Simulation summary

Calculations on ferroelectric NNaO2 with HSE06 yield a volume of 13.5 Å³/atom. When it is measured, the volume is 13.83 Å³/atom (diffraction).
Calculations on BaGe2Sn2 (I4/mmm) with LDA yield a volume of 26.8 Å³/atom.
With PET-MAD-S 1.6 (machine-learned potential), we obtain for ordered LaTe0.5S0.5 (P6_3/mmc) a volume of 29.7 Å³/atom.
Calculations on ClFH4Rb2Zn2 (I4/mmm) with r²SCAN+SOC yield a volume of 15.3 Å³/atom.
With PBEsol, we obtain for AlP2Tl (I-42d) a volume of 23.4 Å³/atom.
With PBEsol, we obtain for MgAlIn2 (I-4m2) (+1.5% biaxial strain in the (001) plane) a volume of 22.1 Å³/atom.
With PBEsol, we obtain for MgTe (F-43m) a volume of 33.4 Å³/atom. When MgTe (P63mc) is measured, the volume is 32.42 Å³/atom (diffraction).
Calculations on Ge5S2SnTe4 (Cm) (under uniaxial strain of +1% in the [100] direction) with PET-MAD-S 1.6 (machine-learned potential) yield a volume of 27.1 Å³/atom.
Calculations on GeHf (Cmcm) with MACE-MPA-0 (machine-learned potential) yield a volume of 18.4 Å³/atom.
Calculations on Cu2S3TeV (Cm) (+0.75% (001) biaxial strain) with HSE06+D3(BJ) yield a volume of 20.5 Å³/atom.
With PET-OMat-S (machine-learned potential), we obtain for B4Co2Mo (Immm) a volume of 8.2 Å³/atom. In the lab, it shows a volume of 8.34 Å³/atom (diffraction).
With MACE-MPA-0 (machine-learned potential), we obtain for AgAlScZn (F-43m) (+2% (001) biaxial strain) a volume of 17.4 Å³/atom.
Calculations on AuLaS2 (R-3m) with PET-MAD-S 1.6 (machine-learned potential) yield a volume of 31.0 Å³/atom.
With r2SCAN, we obtain for SSc2 (P4/nmm) a volume of 20.5 Å³/atom.
Calculations on β-N4Si3 with r2SCAN yield a volume of 10.4 Å³/atom. In the lab, N4Si3 (P63/m) shows a volume of 10.39 Å³/atom (150 K, diffraction).
With r²SCANh, we obtain for CdSe3TeZn3 (Cm) a volume of 25.6 Å³/atom.